First-principles data

| compound | symmetry | system | experiment | functional | remark | result |
|---|---|---|---|---|---|---|
| Ca<sub>3</sub>Ag<sub>3</sub>PBi<sub>2</sub> | P-6 | - | - | DFT (LDA) | doubtful | elastic stiffness constant C<sub>44</sub> 38.68 GPa; Poisson's ratio from the Hill-averaged bulk and shear moduli 0.290; polycrystalline longitudinal sound velocity 3.894 km s⁻¹; isotropic aggregate V<sub>S</sub> 2.117 km s⁻¹; Θ<sub>D</sub> (elastic) 248.9 K |
| Hf<sub>2</sub>N<sub>2</sub>O | C2/c | - | - | HSEsol | - | computed E<sub>g</sub> 3.14 eV |
| Ca<sub>2</sub>ZrHfO<sub>6</sub> | R3m | - | - | DFT-PBE | - | computed E<sub>g</sub> 3.73 eV |
| Ca<sub>2</sub>SnSb | Amm2 | +1.6% biaxial strain parallel to (010) | - | DFT-PBEsol | - | unit cell dimension a 4.290 Å; unit-cell edge length b 4.655 Å; cell length c 11.83 Å; crystal density 4.506 g/cc; average nearest-neighbor distance ⟨d<sub>NN</sub>⟩ 3.124 Å; d<sub>min</sub>(Ca–first shell) 3.205 Å |
| Pd7Cu3 | C2 | - | - | PET-OMat-S (machine-learned potential) | - | softest optical mode frequency at q = 0 (negative if unstable) 76.57 cm^-1 |
| SnSi<sub>7</sub>C<sub>8</sub> | P3m1 | +1.6% biaxial strain parallel to (0001) | - | DFT-r2SCAN | - | strain perpendicular to the (0001) plane -0.303 % |
| WMo<sub>2</sub>ReTe<sub>8</sub> | Pmm2 | - | - | rev-vdW-DF2 | - | heat of formation -0.10 eV atom⁻¹ |
| Fe<sub>2</sub>Co<sub>3</sub>Ni<sub>3</sub> | P4mm | - | - | MACE-MPA-0 (machine-learned potential) | - | cell volume per atom 11.2 Å³ per atom |
| Zr<sub>3</sub>HfO<sub>8</sub> | P-4m2 | +1.5% biaxial strain parallel to (001) | - | GW (G0W0 from PBE) | - | computed E<sub>g</sub>^dir 5.449 eV |
| Zr<sub>3</sub>VN<sub>4</sub> | Pm-3m | - | - | DFT-PBEsol | - | mean density of states in a window of roughly ±0.4 eV centred on E<sub>F</sub> 0.303 states/eV per atom; maximum atom-resolved spin moment 1.824 μ_B |
| spinel Co<sub>3</sub>S<sub>4</sub> | - | +0.75% biaxial strain parallel to (001) | unstrained Co3S4 (linnaeite, Fd-3m): density = 4.85 g/cm³ (calculated from X-ray cell) | DFT-PBEsol | - | crystal density 5.256 g/cc; average nearest-neighbor distance ⟨d<sub>NN</sub>⟩ 2.133 Å; d<sub>min</sub>(Co–first shell) 2.096 Å; d<sub>max</sub> from Co to its first coordination shell 2.232 Å; strain perpendicular to the (001) plane -0.788 % |
| TiSSe | - | 2D sheet | - | DFT-PBEsol | - | work function φ 5.43 eV |
| HfZrTi<sub>2</sub>S<sub>8</sub> | Pm | -3.6% (001) biaxial strain, out-of-plane dimension fixed | - | CHGNet 0.3.0 (machine-learned potential) | - | ΔE vs. the undeformed cell 28.01 meV/atom; mean in-plane normal stress in the tension-positive convention -7.038 GPa |
| ZrTi<sub>2</sub>VSi<sub>4</sub> | Pmm2 | under 8 GPa pressure | - | DFT (LDA) | - | cell volume per atom 13.9 Å³ per atom |
| SnBiSbTe<sub>4</sub> | - | 2D sheet | - | DFT-PBEsol | - | mean in-plane stiffness (2D Young's modulus) 71.32 N/m |
| WPtO4 | Cmmm | - | - | SevenNet-0 (machine-learned potential) | doubtful: it relaxed to a cell whose proportions differ from the given one's by over 8%; without LO-TO splitting | top zone-centre optical mode 669 cm^-1 |
| BiSb<sub>3</sub>Te<sub>6</sub> | Cm | - | - | PBE+D3(BJ) | - | unit cell dimension a 15.25 Å; unit-cell edge length b 4.258 Å; cell length c 9.673 Å; crystal density 7.107 g/cc; average nearest-neighbor distance ⟨d<sub>NN</sub>⟩ 2.915 Å; interaxial angle β in the conventional cell 94.38 ° |
| LiAgCl2 | R3m | - | - | optB88-vdW | - | computed E<sub>g</sub>^dir 2.254 eV |
| Hf<sub>3</sub>Mo<sub>3</sub>Sn<sub>2</sub> | R32 | - | - | DFT-PBEsol | - | heat of formation -0.16 eV atom⁻¹ |
| rhombohedral Al4C3 | R-3m | +3.6% biaxial strain in the (11-20) plane, other dimensions held | - | WC | - | computed E<sub>g</sub>^dir 1.736 eV |
| InGaNAs | P3m1 | +0.8% biaxial strain parallel to (0001) | - | DFT-PBEsol | - | cell volume per atom 18.8 Å³ per atom |
| In2Ga3AlN6 | Cm | +1.2% biaxial strain in the (100) plane | - | HSE06@PBE | - | computed E<sub>g</sub>^dir 1.993 eV |
| Fe5Ni3 | Cmmm | -2.4% biaxial strain in the (100) plane | - | optB88-vdW | - | mean density of states in a window of roughly ±0.2 eV centred on E<sub>F</sub> 1.098 states/eV per atom; spin polarisation in the vicinity of the Fermi level 29.14 %; maximum atom-resolved spin moment 1.995 μ_B |
| CdZnSSe | P3m1 | -2.25% biaxial strain parallel to (0001) | Cd0.5Zn0.5S0.5Se0.5 (wurtzite, P63mc): band gap = 2.43 eV (film, 300 K, optical transmission) | PBE0 | - | computed E<sub>g</sub> 2.40 eV |